Formula & Symmetry & System & Functional & Remark & Result & observed \\
\hline
WSi & - & (101) film, about 11 Å thick & DFT (PBEsol) & - & calculated E$_g$ 0.00 eV & - \\
CsScCdCl6 & P312 & (11-20) surface, 6.7 Å film & r2SCAN meta-GGA & - & calculated E$_g$ 4.05 eV & - \\
orthorhombic calcium titanate & Imma, No. 74 & point defect V$_{\mathrm{Ti}}^{0}$, 40 atoms per supercell, pure elements as reference & HSE06 hybrid DFT & doubtful: it includes the strain energy of another functional's geometry & formation energy 17.33 eV & - \\
tetragonal Mo1 Nb14 Ta1 & P4/mmm, No. 123 & point defect V$_{\mathrm{Nb}}^{0}$ (site 2 of 5), periodic cell with 32 atoms & r2SCAN meta-GGA & - & mean radial shift ⟨Δr⟩ of the defect's first neighbours (negative if inward) -0.120 angstrom; largest displacement magnitude among host-lattice atoms 0.120 angstrom & - \\
trigonal Co1 Fe1 Mn1 Ni1(11$\bar{2}$0) slab & P3m1, No. 156 & film 4.9 angstroms in thickness & DFT (PBEsol) & doubtful: the cells may differ in a second way, such as a distortion that only some of them made, so their differences needn't come from the stated change & surface energy 3.09 J m⁻² & - \\
MnAu3 & - & (100) film, about 8 Å thick, with Pd for the outermost Au & DFT (PBEsol) & - & DOS within ~0.2 eV of E$_F$ 0.360 states/eV per atom; spin polarization near E$_F$ -0.27 %; maximum local spin moment 4.272 μ_B & - \\
tetragonal Ni3 Ta2(110) slab & P4/nmm, No. 129 & film 8.9 angstroms in thickness & optPBE-vdW & doubtful: it includes the strain energy of another functional's geometry & surface energy 2.29 J m⁻² & - \\
Cr1 Ta3 & - & slab cut parallel to the (110) plane, thickness of about 9 Å, with substitution of the outermost Cr by Mo & r2SCAN meta-GGA & - & DOS within ~0.2 eV of E$_F$ 0.922 states/eV per atom & - \\
orthorhombic thallium manganese chloride(001) slab & Pnma, No. 62 & film 14.4 angstroms in thickness & HSE12s & - & net spin moment 1.00 μ_B/atom & - \\
Cu1 Pt2 & - & slab cut parallel to the (0001) plane, thickness of about 13 Å, with substitution of the outermost Pt by Ni & PBEsol+DMFT & - & largest screened d-shell local moment in the paramagnetic phase 0.862 μ_B; maximum instantaneous local moment of a d shell 1.043 μ_B; QP mass enhancement 7.433 & - \\
monoclinic Pt1 S2 Se4 Sn1 Zr1 & Cm, No. 8 & - & r2SCAN+rVV10 & - & mean bond length at the S site for 3-fold coordination 2.525 angstrom; mean bond length at the Se site for 3-fold coordination 2.646 angstrom & - \\
HfIr3B4 & P-3 & neutral Hf vacancy, 48-atom cell & r2SCAN+SOC & - & DOS within ~0.4 eV of E$_F$ 0.179 states/eV per atom & - \\
La5SnTe4 & I4/m & (100) surface, 10.2 Å film & r2SCAN+SOC & - & WF 2.79 eV & - \\
Au2Al & Pnma & - & DFT (PBEsol) & - & DOS within ~0.4 eV of E$_F$ 0.225 states/eV per atom & - \\
orthorhombic Ag1 Cu2 P1 S4 & Pmn2$_1$, No. 31 & point defect Pd$_{\mathrm{Cu}}$, 25% Pd doping & PBEsol+SOC & doubtful: the moment doesn't fit the electron count, so bands are partly filled on this k-mesh & cell spin magnetic moment 0.745 μ_B; maximum local spin moment 0.268 μ_B; largest single-atom μ$_{orb}$ (magnitude) 0.036 μ_B & - \\
trigonal S1 Se2 Sr3(11$\bar{2}$0) slab & P$\bar{3}$m1, No. 164 & film 10.8 angstroms in thickness & WC & - & E$_{vac}$ − E$_{CBM}$ 2.29 eV & - \\
tetragonal Ag1 Co2 Zn9 & P4/mmm, No. 123 & point defect Ag$_{\mathrm{Co}}^{0}$, 48 atoms per supercell, pure elements as reference & DFT (PBEsol) & - & formation energy 0.33 eV & - \\
tetragonal F4 K1 Na1 O2 W1 & P4/nmm, No. 129 & point defect N$_{\mathrm{O}}$ (site 1 of 2), 25% N doping & r2SCAN+SOC & - & cell spin magnetic moment 0.992 μ_B; maximum local spin moment 0.492 μ_B; largest single-atom μ$_{orb}$ (magnitude) 0.003 μ_B & - \\
cubic Au1 Mo1 Ti2 & Fm$\bar{3}$m, No. 225 & point defect V$_{\mathrm{Au}}^{0}$, 32 atoms per supercell, pure elements as reference & MACE-MPA-0 (machine-learned potential) & - & formation energy 2.51 eV & - \\
rhombohedral O3 Sb1 Tl1 & R$\bar{3}$, No. 148 & point defect F$_{\mathrm{O}}$, substitution level 1/18 & r2SCANh & - & calculated highest occupied to lowest unoccupied eigenvalue gap 1.591 eV; cell spin magnetic moment 1 μ_B; maximum local spin moment 0.153 μ_B & - \\
tetragonal Ag1 Ba2 Ga4 Ge3 & P$\bar{4}$m2, No. 115 & point defect V$_{\mathrm{Ba}}^{0}$, periodic cell with 30 atoms & DFT-LDA & - & DOS within ~0.4 eV of E$_F$ 0.358 states/eV per atom & - \\
VCoGe & F-43m & - & DFT (PBEsol) & - & lattice parameter a 5.446 angstrom; density 7.503 g/cm³; average nearest-neighbor distance 2.358 angstrom; mean bond length at the Ge site for 4-fold coordination 2.358 angstrom & - \\
hexagonal Ru1 Se1 Te1 Zr6 & P$\bar{6}$, No. 174 & - & AM05 & - & cell volume per atom 20.1 A^3/atom & - \\
Bi2Te2S & C2/m & - & HSEsol & - & calculated E$_g$ 0.71 eV & Bi2Te2S (R-3m): band gap 0.22 eV (polycrystal, from the Seebeck coefficient against temperature) \\